DFT results

hexagonal Mg₁₄AgSb (space group P6̄m2), uniaxial strain ε = +1% along [0001] by SevenNet-l3i5 (machine-learned potential) -> atomic volume 22 Å3/atom
tetragonal KInHf₂O₆ (space group I4̄2m), P = 4 GPa by LAK -> atomic volume 13 Å3/atom
B-Nb2O5 (space group C2/c) by MACE-MPA-0+D3(BJ) (machine-learned potential) -> atomic volume 12 Å3/atom [experimental value: volume 11.91 Å³/atom (diffraction)]
trigonal YScAl₂O₆ (space group P3̄m1) by PBEsol -> atomic volume 11 Å3/atom
monoclinic ordered YSc₀.₅In₀.₅N₂ (space group Cm) by PBEsol -> atomic volume 13 Å3/atom
tetragonal ordered Ge₂.₅Sn₀.₅N₄ (space group I4̄) by PBEsol -> atomic volume 12 Å3/atom
rhombohedral gallium monophosphide (space group R3̄m), +1.2% biaxial strain parallel to (0001) by PBE -> atomic volume 22 Å3/atom [experimental value: unstrained GaP (F-43m): volume 20.24 Å³/atom (diffraction)]
GeSiO4 (space group Cmmm), +1% uniaxial strain along [100] by r2SCAN -> atomic volume 9 Å3/atom
rhombohedral bismuth manganese trioxide (space group R3m) by MACE-MPA-0 (machine-learned potential) -> atomic volume 13 Å3/atom
alpha-Zn3P2 (space group P42/nmc) by PBEsol -> atomic volume 18 Å3/atom [experimental value: volume 18.59 Å³/atom (diffraction)]
trigonal ordered Na₁.₅Li₁.₅Bi (space group P3m1) by PBE -> atomic volume 26 Å3/atom
orthorhombic TiRu₃Al₆ (space group Amm2), P = 5 GPa by PET-OMat-S (machine-learned potential) -> atomic volume 14 Å3/atom
tetragonal ordered In₁.₅Ga₀.₅NAs (space group P4̄m2) by MACE-MPA-0 (machine-learned potential) -> atomic volume 21 Å3/atom
trigonal tellurium (space group P3₁21), P = 4 GPa by r2SCAN -> atomic volume 31 Å3/atom [experimental value: Te (P3121) at ambient pressure: volume 34.00 Å³/atom (diffraction)]
NbSSe (space group P3m1) by PBE+D3(BJ) -> atomic volume 20 Å3/atom
trigonal ordered MoS₁.₅Se₀.₅ (space group P3m1), uniaxial strain ε = +3% along [11̄00] by rev-vdW-DF2 -> atomic volume 19 Å3/atom
orthorhombic TiNbGa₂ (space group Pmmm) by SCAN -> atomic volume 16 Å3/atom
vacancy-ordered double perovskite cesium hexachloroplatinate(IV) by SCAN -> atomic volume 30 Å3/atom [experimental value: volume 29.35 Å³/atom (diffraction)]
CsCdF2I (space group Pmmm) by PET-OMat-S (machine-learned potential) -> atomic volume 28 Å3/atom
tetragonal Zn₃BN₃ (space group P4/mmm) by PBEsol -> atomic volume 10 Å3/atom
orthorhombic ordered Zr₀.₂Ti₀.₈N (space group Immm) by PBEsol -> atomic volume 10 Å3/atom
tetragonal InAl₂NAs₂ (space group I4̄m2) by LDA -> atomic volume 19 Å3/atom
WRu3O8 (space group C2/m), -3% biaxial strain in the (010) plane by PBEsol -> atomic volume 11 Å3/atom
CuIn5Se8 (space group P-42m), +1% biaxial strain in the (001) plane by PBEsol -> atomic volume 27 Å3/atom